{"formula": "(010)-oriented ordered Hf0.5Ti1.5N surface", "sg": "Amm2, #38", "case": "10.4 Å film", "xc": "rev-vdW-DF2", "electron work function [eV]": 3.67}
{"formula": "ordered Sc0.6In0.4N", "sg": "C2/m, #12", "xc": "PET-OMAD-S (machine-learned potential)", "arithmetic mean of the Voigt and Reuss shear moduli [GPa]": 112.0, "Young's modulus E in the Hill approximation [GPa]": 279.4, "ν (Hill average)": 0.247, "v_L (polycrystal) [km s⁻¹]": 7.358, "S-wave velocity of the polycrystalline material [km s⁻¹]": 4.262, "Debye characteristic temperature from elastic data [K]": 620.3}
{"formula": "α-Cs3Sb2Cl9", "sg": "P321", "case": "neutral Sb vacancy, 28-atom cell", "xc": "DFT (PBE)", "net spin magnetic moment per cell [μB]": 1.001, "largest atomic spin magnetic moment [μB]": 0.375}
{"formula": "ordered GaAs0.5P0.5", "sg": "P3m1, #156", "case": "P_As^{0} center (site 1 of 3), 36-atom cell, from the pure elements", "xc": "SevenNet-0 (machine-learned potential)", "formation energy [eV]": -0.20}
{"formula": "CdHgLuEu", "sg": "I-4m2, #119", "xc": "DFT (PBE)", "net spin moment [μ_B/atom]": 1.76}
{"formula": "PtPdTeSeS2", "case": "sheet", "xc": "RPBE", "remark": "doubtful", "electron affinity [eV]": 3.59}
{"formula": "ordered GaTe0.5Se0.25S0.25", "sg": "P3m1, #156", "case": "Hg_Ga center (site 3 of 4), 6.25% Hg", "xc": "PBE+D3(BJ)", "a-axis length [Å]": 3.924, "c-axis length [Å]": 16.00, "doped-site bond distance d_avg, averaged over the 4 nearest neighbours [Å]": 2.616, "relative change in mean atomic volume [%]": 0.454}
{"formula": "ordered AlSe0.5S0.5", "sg": "R3m, #160", "case": "sheet, 1 layer", "xc": "MACE-MPA-0+D3(BJ) (machine-learned potential)", "cleavage energy [J/m2]": 0.15}
{"formula": "(001)-oriented rock-salt carborundum surface", "sg": "Fm-3m, #225", "case": "4.1 Å film", "xc": "DFT (LDA)", "surface energy γ [J/m2]": 1.81, "measured": "SiC (hexagonal, P63mc): mean surface energy = 3 J/m²"}
{"formula": "(001)-oriented ordered Zr0.5Ti0.5O2 surface", "sg": "P2_1, #4", "case": "10.3 Å film", "xc": "DFT (PBE)", "surface energy γ [J/m2]": 2.10}
{"formula": "barium tin tetrafluoride", "sg": "P4/nmm, #129", "xc": "PET-MAD-S 1.6+D3(BJ) (machine-learned potential)", "V/N [Å³/atom]": 16.8}
{"formula": "Cd4Zn2Se3Te3", "sg": "Cm", "xc": "PET-MAD-S 1.6 (machine-learned potential)", "formation enthalpy [eV per atom]": -0.67}
{"formula": "Bi3TeSe2", "sg": "P-3m1", "case": "P substituting for Se (site 2 of 2), 25% P", "xc": "PBE+D3(BJ)", "computed gap between the highest occupied and lowest unoccupied levels [eV]": 0.000}
{"formula": "ordered Ge0.875Si0.125", "sg": "R3, #146", "xc": "DFT (PBE)", "electronic density of states near the Fermi level (within about 0.4 eV) [states/eV per atom]": 0.191}
{"formula": "Al3Ru2", "sg": "I4/mmm, #139", "case": "Cd_Al center (next to 9 Al and 5 Ru), 1 in 27", "xc": "r2SCAN+D3(BJ)", "electronic density of states near the Fermi level (within about 0.4 eV) [states/eV per atom]": 0.301}
{"formula": "ordered Mo0.5W0.5S2", "sg": "P-6m2, #187", "case": "Cl_S center (next to 3 Mo), under -1% of biaxial strain in the (0001) plane, 1 in 16", "xc": "rev-vdW-DF2", "computed widest band gap in the vicinity of the Fermi level [eV]": 0.635, "computed gap between the highest occupied and lowest unoccupied levels [eV]": 0.000, "measured": "undoped Mo0.5W0.5S2 (alloy, P63/mmc): band gap = 1.4 eV (photoluminescence at ambient conditions)"}